First-principles data

crystal	space group	case	method	result	expt.
hexagonal lanthanum oxysulfide	P3̄m1, trigonal	-	PBEsol+D3	electron band mass 0.91 m₀	-
tetragonal KLiBr₂	P4/mmm, tetragonal	-	r2SCAN meta-GGA	calculated energy gap 4.75 eV	-
β′-MgAg	-	under biaxial strain of +2.4% in the (110) plane, other dimensions fixed	PET-OMAD-S (machine-learned potential)	elastic strain energy 9.433 meV/atom; avg. in-plane stress (+ = tension) 3.340 GPa	-
cubic Ag (silver)	Fm3̄m, cubic	+1.5% shear deformation between [001] and [110]	GGA-PBEsol	mean nearest-neighbour distance 2.850 angstrom; minimum first-shell coordination distance d_min of Ag 2.850 angstrom; maximum first-shell bond length around silver 2.881 angstrom	-
cubic Cs₂NiF₆ (cesium hexafluoronickelate(IV))	Fm3̄m, cubic	-	GGA-PBEsol	calculated E_g^dir 1.867 eV	-
bcc tungsten	-	-	r2SCAN meta-GGA	N(E) within ~0.4 eV of E_F 0.418 states/eV per atom; direction-averaged Drude plasma frequency 7.495 eV; ρ_0λ averaged over transport directions 8.933 10⁻¹⁶ Ω m²	plasma energy = 6.41 eV (Drude fit by eye to infrared optical constants); W (Im-3m): product of resistivity and mean free path = 10.1 10⁻¹⁶ Ω m² (film, by Fuchs' model, Fuchs-Sondheimer fit of resistivity against thickness)
TlSe-type thallium indium disulfide	-	-	r2SCAN meta-GGA	D_calc 6.090 g/cc; mean nearest-neighbour distance 2.711 angstrom; a 7.900 angstrom; c 6.699 angstrom; ⟨d⟩ from the S site to its 2 NNs 2.499 angstrom	-
tetragonal RhCuTi₂	P4/mmm, tetragonal	at the lattice parameters of RhCuAl₂	GGA-PBEsol	calculated energy gap 0.00 eV	-